First-principles data

formula  space group  experiment  functional  G_Hill [GPa]  Young's modulus E in the Hill approximation [GPa]  elastic stiffness c11 [GPa]  elastic stiffness c12 [GPa]  elastic stiffness c13 [GPa]  elastic stiffness c33 [GPa]
A-type lutetium sesquioxide  P-3m1, no. 164  Lu2O3 (Ia-3): Young's modulus = 204 GPa (powder, sonic resonance); Lu2O3 (Mn2O3 type, Ia-3): shear modulus = 69.31 GPa (polycrystal, 293 K, 96% dense, resonance)  r2SCAN  49.45  135.0  280.6  160.4  112.0  204.1